Computed values

| compound | space group | method | remark | result | observed |
|---|---|---|---|---|---|
| ZnPdV2O6 | C2/m, monoclinic | r2SCAN+U | the magnetic order is undecided | max. atomic moment 0.87 μB; spontaneous magnetization 0.21 T; unsigned degree of spin polarisation at E_F 43 %; FM stabilisation energy against the most favourable competing order 0.0 meV per magnetic atom | - |
| Mg3Fe2PdO4(BO3)2 | Pbam, orthorhombic | r2SCAN+U | - | max. atomic moment 3.98 μB; spontaneous magnetization 0.00 T; FM stabilisation energy against the most favourable competing order -5 meV per magnetic atom | - |
| La2CuTi4O12 | Cmmm, orthorhombic | DFT-HSE06 | - | max. atomic moment 0.69 μB; spontaneous magnetization 0.00 T; FM stabilisation energy against the most favourable competing order -169 meV per magnetic atom | - |
| Y2HfSi | C2/m, monoclinic | DFT-r2SCAN | - | max. atomic moment 0.36 μB; spontaneous magnetization 0.00 T; unsigned degree of spin polarisation at E_F 0.00 % | - |
| LiCrS2 | P63mc | DFT-r2SCAN | - | max. atomic moment 2.74 μB; spontaneous magnetization 0.00 T; FM stabilisation energy against the most favourable competing order -7 meV per magnetic atom | LiCrS2 (P-3m1): ordered moment = 2.26 μB (for Cr, powder neutron diffraction) |
| SrMnWO6 | P21/c, monoclinic | r2SCAN+U | the magnetic order is undecided | max. atomic moment 2.36 μB; spontaneous magnetization 0.31 T; FM stabilisation energy against the most favourable competing order 0.0 meV per magnetic atom | - |
| Ti2Si2O7 | P21/c, monoclinic | r2SCAN+U | - | max. atomic moment 0.72 μB; spontaneous magnetization 0.00 T; FM stabilisation energy against the most favourable competing order -3 meV per magnetic atom | - |
| Ta4Mn5CoAl2 | Amm2, orthorhombic | DFT-r2SCAN | - | max. atomic moment 2.55 μB; spontaneous magnetization 0.21 T; unsigned degree of spin polarisation at E_F 7 %; FM stabilisation energy against the most favourable competing order -80 meV per magnetic atom | - |
| La6Fe2Ga | Immm, orthorhombic | DFT-r2SCAN | - | max. atomic moment 2.61 μB; spontaneous magnetization 0.01 T; unsigned degree of spin polarisation at E_F 6 %; FM stabilisation energy against the most favourable competing order -63 meV per magnetic atom | - |
| Cu6B12O25 | C2, monoclinic | r2SCAN+U | the magnetic order is undecided | max. atomic moment 1.28 μB; spontaneous magnetization 0.06 T; FM stabilisation energy against the most favourable competing order -4 meV per magnetic atom | - |
| BaMnO2 | Pnma | r2SCAN+U | - | max. atomic moment 3.75 μB; spontaneous magnetization 0.00 T; FM stabilisation energy against the most favourable competing order -202 meV per magnetic atom | - |
| L21 Co2TaAl | - | DFT-PBEsol | - | max. atomic moment 0.99 μB; spontaneous magnetization 0.45 T; unsigned degree of spin polarisation at E_F 40 %; FM stabilisation energy against the most favourable competing order 55 meV per magnetic atom | ordered moment = 0.75 μB (for Co), saturation moment per atom = 0.375 μB |
| V5Ru2Pt3 | P21/m, monoclinic | DFT-r2SCAN | - | max. atomic moment 1.24 μB; spontaneous magnetization 0.00 T; unsigned degree of spin polarisation at E_F 0.00 % | - |
| VSbF8 | P1, triclinic | r2SCAN+rVV10 | - | max. atomic moment 0.74 μB; spontaneous magnetization 0.00 T; FM stabilisation energy against the most favourable competing order -6 meV per magnetic atom | - |
| hexagonal dicobalt germanide | - | DFT-r2SCAN | - | max. atomic moment 1.58 μB; spontaneous magnetization 0.00 T; unsigned degree of spin polarisation at E_F 0.00 %; FM stabilisation energy against the most favourable competing order -40.2 meV per magnetic atom | - |
| CrVTe4 | Pnma | optB88-vdW | - | max. atomic moment 2.76 μB; spontaneous magnetization 0.00 T; unsigned degree of spin polarisation at E_F 0.00 %; FM stabilisation energy against the most favourable competing order -8 meV per magnetic atom | - |
| Ag2VCO2F6 | P-1, triclinic | r2SCANh | the magnetic order is undecided | max. atomic moment 0.78 μB; spontaneous magnetization 0.00 T; FM stabilisation energy against the most favourable competing order 0.0 meV per magnetic atom | - |
| RhZn3As3 | P21/m, monoclinic | r2SCAN+rVV10 | the magnetic order is undecided | max. atomic moment 0.40 μB; spontaneous magnetization 0.00 T; unsigned degree of spin polarisation at E_F 0.00 %; FM stabilisation energy against the most favourable competing order 0.0 meV per magnetic atom | - |
| Ni2MoS5 | P3m1 | r2SCAN+rVV10 | the magnetic order is undecided | max. atomic moment 0.24 μB; spontaneous magnetization 0.02 T; unsigned degree of spin polarisation at E_F 6 %; FM stabilisation energy against the most favourable competing order -3 meV per magnetic atom | - |
| Zn3FeO4 | P21, monoclinic | r2SCAN+U | - | max. atomic moment 3.30 μB; spontaneous magnetization 0.00 T | - |
| NiTcO3 | R-3, rhombohedral | DFT-HSE06 | - | max. atomic moment 1.67 μB; spontaneous magnetization 0.00 T; FM stabilisation energy against the most favourable competing order -141 meV per magnetic atom | - |
| La3Mn2N5 | Immm, orthorhombic | DFT-r2SCAN | - | max. atomic moment 2.89 μB; spontaneous magnetization 0.00 T; unsigned degree of spin polarisation at E_F 0.00 %; FM stabilisation energy against the most favourable competing order -182 meV per magnetic atom | - |
| zinc-blende manganese selenide | F-43m, cubic | r2SCAN+rVV10 | - | max. atomic moment 4.23 μB; spontaneous magnetization 0.00 T; FM stabilisation energy against the most favourable competing order -148.8 meV per magnetic atom | - |
| Sc3HfFePd3Sb4 | R3m, rhombohedral | r2SCAN+rVV10 | the magnetic order is undecided | max. atomic moment 1.77 μB; spontaneous magnetization 0.05 T; unsigned degree of spin polarisation at E_F 97 %; FM stabilisation energy against the most favourable competing order 1 meV per magnetic atom | - |
| NiPd | R-3m, rhombohedral | DFT-r2SCAN | - | max. atomic moment 1.04 μB; spontaneous magnetization 0.52 T; unsigned degree of spin polarisation at E_F 45 % | - |
| NiPdF4 | P-421m, tetragonal | r2SCAN+U | - | max. atomic moment 1.74 μB; spontaneous magnetization 0.00 T; FM stabilisation energy against the most favourable competing order -46 meV per magnetic atom | - |
| BaNi2Pd3 | P6/mmm | DFT-r2SCAN | - | max. atomic moment 0.84 μB; spontaneous magnetization 0.23 T; unsigned degree of spin polarisation at E_F 77 %; FM stabilisation energy against the most favourable competing order 6 meV per magnetic atom | - |
| TlRuO3 | R-3, rhombohedral | DFT-r2SCAN | - | max. atomic moment 1.35 μB; spontaneous magnetization 0.00 T; FM stabilisation energy against the most favourable competing order -253 meV per magnetic atom | - |
| SnVO2 | P21/c | r2SCAN+U+rVV10 | the magnetic order is undecided | max. atomic moment 1.50 μB; spontaneous magnetization 0.00 T; unsigned degree of spin polarisation at E_F 0.00 %; FM stabilisation energy against the most favourable competing order -3 meV per magnetic atom | - |
| Ba2ReCO3 | Immm, orthorhombic | DFT-r2SCAN | - | max. atomic moment 0.45 μB; spontaneous magnetization 0.00 T; unsigned degree of spin polarisation at E_F 0.00 %; FM stabilisation energy against the most favourable competing order -9 meV per magnetic atom | - |
| SrV3NSe4 | P-1 | DFT-r2SCAN | - | max. atomic moment 1.65 μB; spontaneous magnetization 0.00 T; FM stabilisation energy against the most favourable competing order -26 meV per magnetic atom | - |
| Na2BaTc2O3(PO4)2 | R32 | DFT-HSE06 | - | max. atomic moment 1.37 μB; spontaneous magnetization 0.00 T; FM stabilisation energy against the most favourable competing order -335.1 meV per magnetic atom | - |